Calculated properties

| Compound | Symmetry | System | Functional | Remark | Result | measured |
|---|---|---|---|---|---|---|
| GeHf₂N₄ | Pm, #6 | - | DFT (PBEsol) | - | average nearest-neighbor distance at the 4-coordinate Hf site 2.027 Å | - |
| NbMoN₂ | P6̄m2, #187 | pressurized to 5 GPa | DFT (PBEsol) | - | relative volume variation -1.363 % | - |
| α-PbO2-type TiO₂ | - | -1% [001] uniaxial strain | GFN1-xTB (tight binding) | - | atomic volume 9.1 Å³ per atom | unstrained TiO2 (P42/mnm): volume = 10.41 Å³/atom (diffraction) |
| Pb₃GeSSe₂Te | - | ultrathin sheet | HSEsol | doubtful | E_vac − E_VBM 5.03 eV | - |
| Pb₂CoZnSe₄ | P4/mmm, #123 | - | PBE+U | doubtful | net magnetization 0.15 μB per atom | - |
| M'-YTaO₄ | P2/c, #13 | +1% strain along [010], no Poisson relaxation | optB88-vdW | - | calculated Eg^dir 4.427 eV | unstrained YTaO4 (C2/c): band gap = 5.0 eV (transmittance) |
| ZrPtAs₂Cl₂ | P2/m, #10 | - | PBE+D3(BJ) | - | atomic volume 21.3 Å³ per atom | - |
| LiAuO₂ | C2/c, #15 | - | DFT (PBE) | - | unit-cell edge length a 10.94 Å; b lattice parameter 4.093 Å; c 5.370 Å; crystallographic density Dx 7.176 g/cm3; average distance from each atom to its closest neighbor 2.003 Å; cell angle beta (conventional cell) 114.8 deg | - |
| CsW₃Cl₉ | P3̄, #147 | (0001) biaxial strain, ε = +1.6% | r2SCAN meta-GGA | - | unit-cell edge length a 9.807 Å; c 8.497 Å; crystallographic density Dx 4.709 g/cm3; average distance from each atom to its closest neighbor 2.515 Å; minimum first-shell distance around Cs 3.517 Å; longest Cs–X distance (X = first-shell neighbor) 3.518 Å | - |
| InGa₃Al₂N₆ | Pm, #6 | +1% [010] uniaxial strain | DFT (PBEsol) | doubtful | reciprocal of the direction-averaged inverse hole effective mass 0.515 mₑ | - |
| VAsCl | Amm2 | - | PBE+D3(BJ) | - | DOS within ~0.4 eV of EF 0.715 states/eV per atom; largest local spin magnetic moment μ_spin 1.420 Bohr magnetons | - |
| Ga4P2AsSb | Pmm2 | - | SevenNet-l3i5 (machine-learned potential) | - | E_f -0.30 eV atom⁻¹ | - |
| AgAuCuSn | P3m1, #156 | (0001) biaxial strain, ε = -1% | r2SCAN meta-GGA | - | strain perpendicular to the (0001) plane 0.860 % | - |
| GeBiGaSe₄ | I4̄m2, #119 | in the unit cell of GeBiSbSe₄ | r2SCAN meta-GGA | doubtful | DOS within ~0.2 eV of EF 0.146 states/eV per atom | - |
| B₃NPAs | P3m1, #156 | - | HSE06 hybrid DFT | - | calculated E_gap 0.75 eV | - |
| 2H-NbS₂ | - | pressurized to 2 GPa | DFT (PBE) | - | calculated E_gap 0.00 eV | NbS2 (2H, P63/mmc) at ambient pressure: band gap = 0 eV (a metal, no gap) |